DFT results

| Compound | Space group | System | Method | Result | experimental value |
|---|---|---|---|---|---|
| CaIn | Pm-3m | -2% uniaxial strain parallel to [111] | r²SCAN | a-axis length 3.828 Å; density ρ 4.587 g/cm3; average nearest-neighbour interatomic distance 3.265 Å; shortest In nearest-neighbour distance 3.265 Å; maximum first-shell bond length around indium 3.332 Å; average strain perpendicular to the loading direction 0.241 % | unstrained CaIn (CsCl type, Pm-3m): a = 3.856 Å |
| Pb2HfSnO6 | I4mm | - | PBEsol+U | hole effective mass (harmonic mean over directions) 0.645 m₀ | - |
| RuPbS4 | Cmmm | - | GGA-PBE | density of states within about 0.2 eV of the Fermi energy 0.924 states/eV per atom | - |
| ordered Zr0.5Ti0.5O2 | Cmmm | - | GGA-PBE | maximum first-shell bond length around oxygen 2.129 Å | - |
| AlGa2P3 | I-4m2 | +3% equibiaxial strain in (001) | GGA-PBEsol | average volume per atom 20.8 A^3/atom | - |
| In2GaSb3 | Imm2 | +3.6% uniaxial strain parallel to [100] | AM05 | tension-positive uniaxial stress 2.011 GPa | - |
| Na3AgNiO3 | Cc | - | PBE+U | heat of formation -1.15 eV atom⁻¹ | - |
| ordered Mg0.5Zn0.5O | R-3m | -0.5% equibiaxial strain in (0001) | MACE-MPA-0 (machine-learned potential) | average volume per atom 9.8 A^3/atom | - |
| aluminum arsenide | Pa-3 | - | GFN1-xTB (tight binding) | K0 67 GPa | AlAs (zincblende, F-43m): bulk modulus = 77 GPa |
| Zn2PBr | R3m | +1% equibiaxial strain in (0001) | PBE+D3(BJ) | average volume per atom 23.7 A^3/atom | - |
| Ga5AlAs6 | P3m1 | - | GGA-PBEsol | density ρ 5.022 g/cm3; average nearest-neighbour interatomic distance 2.450 Å; a-axis length 3.994 Å; c-axis length 19.74 Å; mean distance d_avg of the 4 nearest atoms from the As site 2.453 Å | - |
| ScCuS2 | P3m1 | -1.6% uniaxial strain parallel to [0001] | GGA-PBEsol | average volume per atom 17.4 A^3/atom | unstrained ScCuS2 (P3m1): volume = 18.40 Å³/atom (diffraction) |